DFT results

## cobalt monogermanide (CoGe) in #62
PBEsol results
ρ_calc: 8.614 g/cm3
avg. NN distance r_NN: 2.316 Å
lattice constant a: 5.366 Å
cell parameter along the b axis: 3.129 Å
lattice parameter c: 6.042 Å
average distance from the Co site to its 10 nearest neighbors: 2.551 Å
observed: CoGe (Ni3Sn4 type, C2/m): density 8.24 g/cm³ (pycnometric)

## molybdenum disulfide (MoS2), nanosheet
LDA results
wavenumber of the lowest-lying optical phonon at the Brillouin zone centre (negative if imaginary): 290.1 cm-1

## Sn2GeSiSe8 in #35
SCAN results
mean density of states in a window of roughly ±0.4 eV centred on E_F: 0.355 states/eV per atom

## YNbO4 in P4/nbm
SevenNet-0 (machine-learned potential) results
energy relative to the P-4m2 phase: -215.9 meV atom⁻¹

## ordered Ge0.25Si0.75 in #160, -2% isotropic strain within the (0001) plane
r2SCAN results
remark: without LO-TO splitting
top zone-centre optical mode: 520 cm-1
observed: Ge0.25Si0.75 (diamond-type random alloy, Fd-3m): highest zone-centre phonon 502 cm⁻¹ (film, 300 K, Raman scattering)

## trigonal tellurium, +1% isotropic strain within the (0001) plane
PET-MAD-S 1.6+D3(BJ) (machine-learned potential) results
elastic strain energy: 0.492 meV atom⁻¹
average in-plane stress (tensile positive): 0.224 GPa

## ordered Zr0.25Ti0.75O2 in #21, biaxially strained by +2.4% in the (010) plane, cell otherwise fixed
HSE03 results
calculated bandgap: 3.33 eV

## lanthanum(III) selenide (La2Se3) in #166
PET-OMat-S+D3(BJ) (machine-learned potential) results
K_0: 32 GPa

## RuIr3Si8 in #12, lattice fixed to that of RuCo3Si8
PBE results
mean density of states in a window of roughly ±0.4 eV centred on E_F: 0.337 states/eV per atom

## NaLaZr2O6 in P4/mmm
PBE results
remark: without LO-TO splitting
top zone-centre optical mode: 745 cm-1

## In3P2As in #21
PET-MAD-S 1.6 (machine-learned potential) results
remark: without LO-TO splitting
top zone-centre optical mode: 316 cm-1

## Cs2Tl2BrCl5 in I4mm
PBEsol results
calculated bandgap: 0.64 eV

## rhombohedral aluminum carbide, biaxially strained by +3.6% in the (11-20) plane, cell otherwise fixed
PBE results
wavenumber of the lowest-lying optical phonon at the Brillouin zone centre (negative if imaginary): 167.8 cm-1

## Au3Ag2Sn in #12
PBEsol results
ρ_calc: 14.30 g/cm3
avg. NN distance r_NN: 2.838 Å
lattice constant a: 8.959 Å
cell parameter along the b axis: 4.874 Å
lattice parameter c: 5.728 Å
β angle of the conventional unit cell: 120.8 deg

## BrF3 in Cmc21, +1% biaxial strain in the (001) plane
GW (G₀W₀@PBE) results
calculated bandgap: 5.31 eV

## ZrN in P63/mmc, -0.5% biaxial strain in the (11-20) plane
r2SCAN results
lattice constant a: 3.177 Å
lattice parameter c: 5.461 Å
ρ_calc: 7.293 g/cm3
avg. NN distance r_NN: 2.283 Å
shortest Zr nearest-neighbour distance: 2.283 Å
distance from Zr to its farthest first-shell neighbor: 2.293 Å
observed: unstrained ZrN (Fm-3m): density 7 g/cm³ (ceramic, true specific gravity)

## rock-salt SmO, pressure: 6 GPa
LAK results
mean density of states in a window of roughly ±0.2 eV centred on E_F: 0.951 states/eV per atom
⟨v_F⟩: 1.438 10⁵ m/s
electron spin polarization in an energy window around E_F: 85.86 %
maximum site-projected spin moment: 5.417 μ_B

## Sr4CoMoO8 in #65
PBE+U results
maximum site-projected spin moment: 2.710 μ_B

## CaF2-type nickel disilicide
PW91 results
cell volume per atom: 13.5 Å³ per atom
observed: volume 13.17 Å³/atom (diffraction)

## Ga3Al3NAs5 in Pmm2, -1.6% biaxial strain in the (001) plane
MACE-MPA-0 (machine-learned potential) results
cell volume per atom: 21.0 Å³ per atom

## sulfur (S) in #221, uniaxially strained by +0.5% along [111]
TPSS results
remark: doubtful: the k-mesh, or the interpolation on it, may be too coarse
cell volume per atom: 17.4 Å³ per atom
observed: unstrained S (Fddd): volume 25.52 Å³/atom (diffraction)

## Nb4AlC3 in P63/mmc, +0.75% uniaxial strain along [1-100]
PET-OMat-S (machine-learned potential) results
cell volume per atom: 13.2 Å³ per atom

## YSc2InN4 in #10, uniaxially strained by +1% along [001]
PBE results
remark: without LO-TO splitting
top zone-centre optical mode: 591 cm-1

## InGa2As3 in #119, -1.6% isotropic strain within the (001) plane
RPBE results
cell volume per atom: 26.4 Å³ per atom

## ordered In1.5Ga0.5O3 in #146, +1.12% [0001]/[11-20] shear strain
PBE results
avg. NN distance r_NN: 2.076 Å
shortest O nearest-neighbour distance: 1.992 Å
distance from O to its farthest first-shell neighbor: 2.326 Å

## PbSi3C2Ge2 in #156
revPBE+D3(BJ) results
cell volume per atom: 17.2 Å³ per atom

## BaCr3O6 in C2/m
PBE+U results
ΔH_f: -2.43 eV/atom

## AlTaO4 in Cmmm, +5.4% shear strain between [100] and [001]
PBE results
wavenumber of the lowest-lying optical phonon at the Brillouin zone centre (negative if imaginary): 89.79 cm-1

## mercurous nitrate (HgNO3) in #160
MACE-MPA-0 (machine-learned potential) results
remark: doubtful: it relaxed to a cell whose proportions differ from the given one's by over 8%
ΔH_f: -0.37 eV/atom

## Heusler MgNi2In
PBE results
cell volume per atom: 14.8 Å³ per atom

## ordered MoS0.25Se1.75 in #6, +3% isotropic strain within the (001) plane
r²SCAN+D3(BJ) results
lattice constant a: 5.858 Å
cell parameter along the b axis: 3.383 Å
lattice parameter c: 12.78 Å
ρ_calc: 6.353 g/cm3
avg. NN distance r_NN: 2.517 Å
shortest S nearest-neighbour distance: 2.427 Å

## Ti3Ir3GeSi2 in P-62m
WC results
remark: doubtful: it includes the strain energy of another functional's geometry
ΔH_f: -0.88 eV/atom